Calculated properties

FeMnPtPd2Ni3 [Pm], under 6 GPa pressure | HSE06 (remark: doubtful: the cell isn't fully relaxed) | calculated energy gap 0.00 eV
rocksalt thallium chloride | QSGW | calculated energy gap 4.13 eV; vs expt.: TlCl (Pm-3m): band gap = 3.2 eV (single crystal, luminescence excitation spectra)
Ti6NbAl5 [P2/m], under 12 GPa pressure | EV93 | calculated energy gap 0.00 eV
In5AlP5As [P3m1] | r²SCANh | calculated energy gap 1.40 eV
MgZnBiSbN4 [Pc] | DSH | calculated energy gap 1.73 eV
CuBiTe [C2/c], on the lattice of AuBiTe | r²SCAN (remark: doubtful: the gap is so narrow that the bands may be crossed or inverted) | calculated energy gap 0.04 eV
IrSn2 [Fm-3m], -0.75% (110) biaxial strain | MS1 | calculated energy gap 0.00 eV; vs expt.: unstrained IrSn2 (Fm-3m): band gap = 0 eV (a metal, no gap)
Y3SiN [Cmcm] | BLYP | calculated energy gap 0.00 eV
Y4C3 [I-43d] | PBE0 | calculated energy gap 1.75 eV
NiS2 (nickel disulfide) [P63mc], uniaxial strain ∥ [11-20]: -1.2% | HISS | calculated energy gap 0.00 eV; vs expt.: unstrained NiS2 (vaesite, Pa-3): band gap = 0.27 eV (300 K, approximate value)
NaAg3HfS4 [P-43m] | HSE06 | calculated energy gap 2.49 eV
Y2BiO2 [I4/mmm], +3.6% strain along the [100] axis, no transverse cell relaxation | HSE06 | calculated energy gap 0.00 eV; vs expt.: unstrained Y2BiO2 (I4/mmm): band gap = 0 eV (a metal, no gap)
Cu2TiS3 [Cc], in the Cu2SnS3 lattice | HSE06 | calculated energy gap 1.40 eV
PbFeC2O6 [R-3m] | LAK | calculated energy gap 0.22 eV
Pb6CdSnSe8 [P2/m] | HSE06 | calculated energy gap 0.50 eV
BaP2O4H4 [Ccce], -1% uniaxial strain along [001] | evGW0@r²SCAN | calculated energy gap 8.03 eV